Calculated properties

Formula, Symmetry, System, Theory, Remark, Work function [eV], experiment
PdTe2, P-3m1, "(10-10) surface, 17.7 Å film", WC, -, 4.72, -
ordered In0.5Ga0.5Bi, -, "(001)-cut slab, ≈15 Å thick, Bi → Sb substitution at the outermost Bi sites", r2SCAN meta-GGA, -, 4.98, -
La2PI2, P-3m1, "2D slab, 3L", PBE+D3, -, 4.30, -
ordered TaAs0.5P0.5(010), Imm2, 10.1 Å thick, r2SCAN meta-GGA, -, 4.75, -
Ru2TaTi(110), Fm-3m, 8.8 Å thick, DFT (PBEsol), -, 4.63, -
ZrSeTe, P3m1, "2D slab, 1 layer thick", PBE+D3(BJ), doubtful, 4.87, -
PtSeTe(11-20), P3m1, 7.8 Å thick, optB88-vdW, -, 5.10, -
HfSnS2Se2, Pm, "sheet, 1 layer", LAK, doubtful, 6.04, -
WMoO5, Amm2, "(010) surface, 7.5 Å film", vdW-DF2, -, 4.45, -
LaSbTe(100), P4/nmm, 11.1 Å thick, DFT-LDA, -, 4.57, -
AlGaNiPd(110), P4mm, 4.2 Å thick, DFT (PBE), -, 4.62, -
WTe2, Pmn21, "sheet, 1 layer", DFT-LDA, -, 4.56, "WTe2 (Pmn21): work function = 4.9 eV ((001) face, laser ARPES)"
WSi2, -, "(110)-cut slab, roughly 11 angstroms thick", SCAN, -, 4.33, -
W3Mo2, C2/m, "(100) surface, 19.5 Å film", r2SCAN meta-GGA, -, 4.36, -
ScP(11-20), P6_3/mmc, 9.2 Å thick, r2SCAN meta-GGA, -, 4.25, -
NiClI, R3m, "2D slab, 3L", DFT-LDA, doubtful, 4.83, -
CrMo3N4(11-20), P-6m2, 7.0 Å thick, DFT (PBE), doubtful, 4.24, -
CoIrSi2(001), P2_1, 9.2 Å thick, DFT (PBEsol), -, 4.72, -
InTe, -, "(001) film, about 9 Å thick, with Zn for the outermost In", r2SCAN meta-GGA, -, 4.37, -
Rh3W(0001), P6_3/mmc, 4.4 Å thick, DFT (PBEsol), -, 5.08, -
Co3B(100), Pnma, 7.6 Å thick, DFT-LDA, -, 4.88, -
Cu2Sb, P4/nmm, "(100) surface, 5.9 Å film", DFT (PBEsol), -, 4.62, -
Cu, -, "(0001) film, about 10 Å thick, with Au for the outermost Cu", DFT-LDA, -, 5.30, -
PtTe, R-3m, "2D slab, 4L", r2SCAN+D3(BJ), -, 4.69, -